First-principles data

| Compound | Space group | System | Theory | Remark | Result | measured |
|---|---|---|---|---|---|---|
| Ca2PtNi3 | R-3m | - | HSE06 | - | volume 16 Å³/atom | - |
| PbBi2S4 | R-3m | (0001) biaxial strain, ε = -3% | r2SCAN+rVV10 | - | strain normal to the (0001) plane 3.183 % | - |
| In4Ga2AlP7 | R3m | - | PBEsol | without LO-TO splitting | highest zone-center phonon 441 cm-1 | - |
| 1T-SnSe2 | P-3m1 | - | LDA | doubtful: it relaxed to a cell whose proportions differ from the given one's by over 8% | elastic Debye temperature 205.8 K | Debye temperature 180 K (1T, CdI2-type, powder, calorimetric, low-temperature heat capacity) |
| TiPtPb | F-43m | - | LDA | - | formation energy -0.5 eV/atom | - |
| Y2GeC | P63/mmc | - | HISS | - | theoretical band gap 0.0 eV | - |
| La2Pt4InSn3 | P-4m2 | - | AM05 | doubtful: it includes the strain energy of another functional's geometry | formation energy -0.8 eV/atom | - |
| NaGaTe2 | P-4m2 | - | PBE0 | - | onset of strong absorption (10 per μm) 3.542 eV; reflectance at 589 nm 19.20 %; refractive index at 589 nm 2.555; extinction coefficient at 589 nm 0.105; refractive index at 193 nm 2.516; extinction coefficient at 193 nm 1.629 | - |